Computed values

Within DFT (PBEsol), a two-dimensional crystal of tungsten molybdenum sulfide (WMoS4) (ε_biax = -0.75% in plane) is found to have an energy difference ΔE with respect to the unstrained lattice of 1.997 meV/atom and a mean in-plane 2D stress (positive = tensile) of -1.385 N/m.
Within SevenNet-0 (machine-learned potential), CrW3C2N2 in Fmm2 is found to have a mean atomic volume of 10.1 Å³/atom.
Within DFT (PBEsol), rhombohedral Pb4Ge5C in R3m, no. 160 (using the Sn4Ge5C cell parameters) is found to have a density of states N(E) averaged over approximately E_F ± 0.2 eV of 0.265 states/eV per atom.
Within GW (G0W0 from PBE), Ga3AlN4 in Pm (-0.75% biaxial strain in the (001) plane) is found to have a theoretical minimum direct band gap of 3.748 eV. In experiments on Ga3AlN4 (alloy, P63mc), the band gap is 3.95 eV (film, 106 nm, 300 K, spectroscopic ellipsometry).
orthorhombic hafnium zirconium nitride (Hf3ZrN2) in Amm2, no. 38 was studied in DFT-LDA (remark: doubtful: it includes the strain energy of another functional's geometry), where its E_form equals -1.68 eV atom⁻¹.
Within DFT (PBEsol), monoclinic In3AlP2As2 in Cm, no. 8 ((100) biaxial strain, ε = +4.5%) is found to have a mean atomic volume of 26.9 Å³/atom.
CaZrO3 in P3m1 (+2% biaxial strain in the (0001) plane) was studied in SevenNet-l3i5+D3(BJ) (machine-learned potential), where its mean atomic volume equals 12.9 Å³/atom. As measured, unstrained CaZrO3 (Pm-3m) has a volume of 12.99 Å³/atom (diffraction).
tetragonal sodium tantalum niobium oxide (Na2TaNbO6) in P4/mmm, no. 123 ((001) biaxial strain, ε = -4.5%) was studied in PBE0@PBE, where its theoretical minimum direct band gap equals 4.811 eV.